{"compound": "Na4FeO4", "space_group": "C2/c", "expt.": "Na4FeO4 (P-1): ordered moment = 3.36 μB (for Fe, 2 K, neutron powder diffraction)", "method": "r2SCAN+U", "largest local moment [μB]": 3.12, "net magnetization [T]": 0.38, "energy of the lowest non-ferromagnetic order relative to the ferromagnetic state [meV per magnetic atom]": 3}
{"compound": "manganese cobalt rhodium arsenide (Mn3Co2RhAs3)", "space_group": "Amm2", "method": "r2SCAN meta-GGA", "net spin moment [Bohr magnetons per atom]": 1.08}
{"compound": "Cs2IO4Cl", "space_group": "P4/mmm", "system": "no spin", "method": "r2SCAN meta-GGA", "calculated min. direct gap [eV]": 0.72}
{"compound": "Gd2PdO4", "space_group": "I4/mmm", "method": "r2SCAN+rVV10", "largest local moment [μB]": 6.85, "net magnetization [T]": 0.00, "absolute value of the spin polarization at E_F [%]": 0.0, "energy of the lowest non-ferromagnetic order relative to the ferromagnetic state [meV per magnetic atom]": -5}
{"compound": "CaSi2B2O8", "space_group": "Pnma", "method": "an optimally tuned hybrid", "calculated E_g [eV]": 9.68}
{"compound": "NiAs-type titanium monoantimonide", "method": "DFT (PBE)", "remark": "metallic, and in good metals electrons carry most of the heat", "electronic thermal conductivity at 300 K from the Wiedemann–Franz law (r2SCAN) [W m-1 K-1]": 20.00, "average sound velocity v_m [km s⁻¹]": 2.85, "maximum sound velocity over all directions [km s⁻¹]": 5.55, "slowest speed of sound in any crystal direction [km s⁻¹]": 2.01, "longitudinal acoustic impedance of the polycrystalline aggregate [MRayl]": 30.9, "minimum lattice thermal conductivity at 300 K (Cahill model) [W m-1 K-1]": 0.67}
{"compound": "PbSeO3", "space_group": "R3m", "method": "DFT (PBE)", "net spin moment [Bohr magnetons per atom]": 0.00}
{"compound": "beryllium iron oxide (BeFeO4)", "space_group": "I-4", "method": "DFT (PBE)", "enthalpy of formation [eV/atom]": -1.37}